KClF$_6$ (R$\bar{3}$), +1.5% uniaxial strain along [11-20] | PBEsol (remark: without LO-TO splitting) | highest zone-center phonon frequency: 583 cm⁻¹
InGaPAs (P3m1) | PBEsol (remark: without LO-TO splitting) | highest zone-center phonon frequency: 353 cm⁻¹
wurtzite BP (P6$_3$mc), -0.8% uniaxial strain along [0001] | PBEsol | energy relative to the unstrained cell: 1.123 meV/atom | uniaxial stress, positive in tension: -3.779 GPa
InZnAgBa (R3m) | HSE06 | volume: 29.2 Å³ per atom
MoN (P6$_3$/mmc), +0.5% uniaxial strain along [0001] | PBEsol | volume: 9.8 Å³ per atom [expt.: unstrained MoN (P63mc): volume = 10.01 Å³/atom (diffraction)]
ZnPtTi (P$\bar{3}$m1) | TM | density of states within about 0.2 eV of the Fermi level: 0.357 states/eV per atom
delafossite AlAgO$_2$ (R$\bar{3}$m), -1.6% biaxial strain in the (0001) plane | r²SCAN0 | theoretical smallest direct gap: 5.218 eV
AlSb (P6$_3$/mmc) | LDA | density of states within about 0.2 eV of the Fermi level: 0.380 states/eV per atom | mean Fermi velocity: 7.715 10⁵ m/s
NbMnRuIr (F-43m), +1% biaxial strain in the (111) plane | PBEsol | lowest optical phonon at the zone centre (negative if imaginary): 169.3 cm⁻¹
ZnBa (Pm$\bar{3}$m) | LDA | density of states within about 0.4 eV of the Fermi level: 0.837 states/eV per atom | Drude plasma energy (mean over directions): 5.907 eV | resistivity times mean free path, ρλ (mean over directions): 11.60 10⁻¹⁶ Ω m²
LaSi$_2$NbO$_8$ (I$\bar{4}$) | r2SCAN | lowest optical phonon at the zone centre (negative if imaginary): 95.70 cm⁻¹ | mean lattice thermal conductivity at 300 K: 3.338 W/(m K) | lattice thermal conductivity across the c axis at 300 K: 4.007 W/(m K) | lattice thermal conductivity along the c axis at 300 K: 1.999 W/(m K) | mean lattice thermal conductivity at 300 K with a single isotope of each element: 3.341 W/(m K)
Al$_4$Mo (R$\bar{3}$m) | r²SCAN+SOC | density of states within about 0.2 eV of the Fermi level: 0.417 states/eV per atom